We ran GGA-PBE on FeSi-type CoSi and found that its bulk modulus K is 220 GPa. When CoSi (P213) is measured, the bulk modulus is 207 GPa.
When alpha-CuInSe$_2$ is calculated with r²SCANh, the ΔH$_f$ is -0.62 eV atom⁻¹. Measurements on it find a formation enthalpy of -200 kJ/mol.
When CrC6O6 (space group Pnma) is calculated with revPBE+D3 (remark: D3 may have made this false), the theoretical band gap is 3.58 eV.
When xenotime HoPO$_4$ is calculated with SCAN, the elastic stiffness c33 is 384 GPa, the elastic stiffness c44 is 73.2 GPa and the elastic stiffness c66 is 7.8 GPa.
When cubic TiCoSn (space group F-43m) is calculated with PET-OMat (a learned potential that was trained on PBE), at its own relaxed structure and not DFT's, the ΔH$_f$ is -0.34 eV atom⁻¹.
When half-Heusler MnPtSn (space group F-43m) is calculated with HSEsol, the average volume per atom is 19.8 Å^3/atom. As measured, it has a volume of 20.48 Å³/atom (diffraction).
We ran r²SCANh on tetragonal Ba$_4$Ga$_4$SnSe$_{12}$ (space group P-42$_1$c) and found that its ΔH$_f$ is -1.44 eV atom⁻¹.
We ran B3LYP on AlB2-type TaB2 (space group P6/mmm) and found that its T$_{Debye}$ is 616 K. When it is measured, the Debye temperature is 452 K (calorimetric, low-temperature heat capacity).
We ran HISS on monoclinic Na$_2$CdGe$_2$Se$_6$ (space group Cc) (at the r2SCAN+rVV10 geometry) and found that its theoretical lowest direct bandgap is 2.83 eV.
We ran HSE06+D3 on monoclinic Tl$_2$BiP$_2$S$_7$ (space group C2/c) (remark: D3 may have made this false) and found that its theoretical lowest direct bandgap is 2.90 eV.
We ran r²SCAN on galenobismutite (PbBi$_2$S$_4$) and found that its theoretical lowest direct bandgap is 1.48 eV.
When PbCrO4 (space group P21/c) is calculated with r²SCAN0, the bulk modulus K is 46 GPa. Experimentally, it has a bulk modulus of 57 GPa (powder, 295 K, X-ray diffraction in a diamond cell).
When CsCl-type YMg is calculated with r²SCAN+D3, the unit-cell parameter a is 3.789 Å. Experimentally, YMg (Pm-3m) has a = 3.79 Å (CsCl type, 298 K).
We ran revPBE on hexagonal Lu$_5$Sn$_3$ (space group P6$_3$/mcm) and found that its average volume per atom is 27.1 Å^3/atom.
When monoclinic Na$_2$Zn$_3$(SeO$_3$)$_4$ (space group C2/c) is calculated with HSEsol, the ΔH$_f$ is -1.28 eV atom⁻¹.
When orthorhombic CsVO$_3$ (space group Pbcm) is calculated with r²SCAN+rVV10, the unit-cell parameter a is 5.331 Å, the unit cell dimension b is 12.137 Å and the c is 5.764 Å. As measured, it has a = 5.393, b = 12.249, c = 5.786 Å (diffraction, on the paper's own axes).
When cubic CaB$_6$ (space group Pm-3m) is calculated with SCAN, the elastic stiffness c33 is 462 GPa, the elastic stiffness c44 is 46.6 GPa and the elastic stiffness c66 is 46.6 GPa.
We ran G0W0@r²SCAN on sillenite-type Bi$_{12}$GeO$_{20}$ (using the r²SCAN-relaxed structure) and found that its theoretical band gap is 3.83 eV. In the lab, it shows an optical gap of 3.0 eV (absorption edge, approximate).
When α-GaF$_3$ (using the r²SCAN-relaxed structure) is calculated with B3LYP, the theoretical band gap is 7.88 eV. Experiment gives it a band gap of 9.8 eV.
When defect stannite HgIn$_2$Te$_4$ is calculated with GGA-PBEsol, the ΔH$_f$ is -0.25 eV atom⁻¹.
When orthorhombic ZrI$_3$ (space group Pmmn) is calculated with rVV10, the ΔH$_f$ is -0.92 eV atom⁻¹. As measured, ZrI3 (phase not stated) has a formation enthalpy of -397.48 kJ/mol (298 K).
When orthorhombic GdScS$_3$ (space group Pnma) is calculated with r²SCAN, the m$_{spin}$(Gd) is 6.97 Bohr magnetons.
When Ca3Ga3TaSi2O14 (space group P321) is calculated with r²SCAN+D3 (remark: of the electrons alone, at long wavelengths), the refractive index n is 1.81 and the birefringence magnitude is 0.0700.
We ran PBE0 on RbTiO(PO4) (space group Pna21) and found that its elastic stiffness c33 is 165 GPa, its elastic stiffness c44 is 57.0 GPa and its elastic stiffness c66 is 48.4 GPa.